Computed values

Q: What does r2SCAN+U give for Bi4MnFe3O12 in P1?
A: The volume is 12.6 A^3/atom.

Q: What does DFT (r2SCAN) give for monoclinic KYSiS₄ in P2₁?
A: The volume is 24.8 A^3/atom.

Q: What does DFT (r2SCAN) give for A15 Mo₃Os?
A: The volume is 15.3 A^3/atom.
Experimentally, it has a volume of 15.33 Å³/atom (diffraction).

Task: estimate the r2SCAN+rVV10 result for triclinic Ge₈Se₇S in P-1.
Answer: volume 23.4 A^3/atom

Task: estimate the DFT (r2SCAN) result for tetragonal HfTiN₂ in P4/mmm.
Answer: volume 10.7 A^3/atom

Task: estimate the r2SCAN+U result for triclinic Mo₂Si₄O₇(PO₄)₄ in P-1.
Answer: volume 13.8 A^3/atom
In experiments on it, the volume is 13.73 Å³/atom (diffraction).

Task: estimate the r2SCAN+rVV10 result for hexagonal Ti₂TaAlC₂ in P6₃/mmc.
Answer: volume 12.9 A^3/atom

Task: estimate the DFT (r2SCAN) result for tetragonal Sc₄AsSe₃ in I4/mmm.
Answer: volume 20.4 A^3/atom

Task: estimate the r2SCAN+rVV10 result for rhombohedral Pr₆MoO₁₂ in R-3.
Answer: volume 15.4 A^3/atom

Q: What does DFT (r2SCAN) give for orthorhombic ThRhCd₂ in Cmcm?
A: The volume is 22.1 A^3/atom.

Q: What does hybrid DFT (HSE06) give for MgAl2SiN4 in Pmn21?
A: The volume is 10.5 A^3/atom.

Task: estimate the DFT (r2SCAN) result for TiV3N4 in Pm-3m.
Answer: volume 9.1 A^3/atom

Task: estimate the r2SCANh result for monoclinic AgBi₃O₆ in P2/m.
Answer: volume 15.2 A^3/atom

Task: estimate the r2SCAN+rVV10 result for monoclinic Ac₃SnSe₂ in C2/c.
Answer: volume 34.3 A^3/atom

Task: estimate the r2SCAN+rVV10 result for RhTe in P63/mmc.
Answer: volume 19.7 A^3/atom
As measured, it has a volume of 19.51 Å³/atom (diffraction).

Task: estimate the hybrid DFT (HSE06) result for orthorhombic HfSnO₄ in Cmmm.
Answer: volume 12.3 A^3/atom